Calculated properties

Within r²SCAN+rVV10, Al$_{2}$B$_{5}$N$_{4}$P$_{3}$ (space group R3m, rhombohedral) is found to have a formation energy per atom of -0.51 eV per atom.
platinum monogermanide (space group P6$_{3}$/mmc, hexagonal) was studied in RPA@r²SCAN, where its formation energy per atom equals -0.39 eV per atom. Measurements on PtGe (Pnma) find a formation enthalpy of -90.79 kJ/mol (direct synthesis calorimetry).
Within PET-OMat-S+D3(BJ) (machine-learned potential), ScGa6As7 (space group R3m) is found to have a formation energy per atom of -0.34 eV per atom.
Within DFT (r2SCAN), Hf$_{2}$ZrFe$_{4}$Ge$_{4}$ (space group Immm, orthorhombic) (remark: doubtful) is found to have a formation energy per atom of -0.44 eV per atom.
Within DFT (r2SCAN), Cd$_{5}$ZnSe$_{3}$Te$_{3}$ (space group P3m1, trigonal) is found to have a formation energy per atom of -0.64 eV per atom.
Within hybrid DFT (HSE06), Hg$_{2}$Li$_{2}$SrP$_{2}$ (space group R$\bar{3}$m, rhombohedral) (remark: doubtful: it includes the strain energy of another functional's geometry) is found to have a formation energy per atom of -0.40 eV per atom.
Within hybrid DFT (HSE06), ZrSi$_{5}$Ge$_{6}$ (space group C222, orthorhombic) (remark: doubtful: it includes the strain energy of another functional's geometry) is found to have a formation energy per atom of 0.17 eV per atom.
Within PET-MAD-S 1.6 (machine-learned potential), ScIn$_{3}$S$_{6}$ (space group R32, rhombohedral) (ordering with R32 symmetry, 38% of pairs unlike) is found to have a formation energy per atom of -1.11 eV per atom.
ZrSnS3Se (space group Cm) was studied in rev-vdW-DF2, where its formation energy per atom equals -0.98 eV per atom.
Within DFT (PBEsol), Ta$_{5}$Sn$_{3}$ (space group I4/mcm, tetragonal) is found to have a formation energy per atom of -0.02 eV per atom.
Within DFT (PBEsol), TiTa2CoAl8 (space group Pmm2) is found to have a formation energy per atom of -0.28 eV per atom.
Within DFT (r2SCAN), CrPb$_{2}$ (space group P6$_{2}$22, hexagonal) is found to have a formation energy per atom of 0.32 eV per atom.
K$_{2}$AuAgTe$_{2}$ (space group C2/m, monoclinic) was studied in DFT (LDA), where its formation energy per atom equals -0.46 eV per atom.
gallium tantalate (space group P1, triclinic) was studied in hybrid DFT (HSE06), where its formation energy per atom equals -2.52 eV per atom.
Within SevenNet-0 (machine-learned potential), Ca$_{6}$In$_{2}$O (space group Fm$\bar{3}$m, cubic) is found to have a formation energy per atom of -0.98 eV per atom.
Pd$_{2}$Ni$_{2}$GeTi (space group P4mm, tetragonal) was studied in DFT (PBEsol), where its formation energy per atom equals -0.39 eV per atom.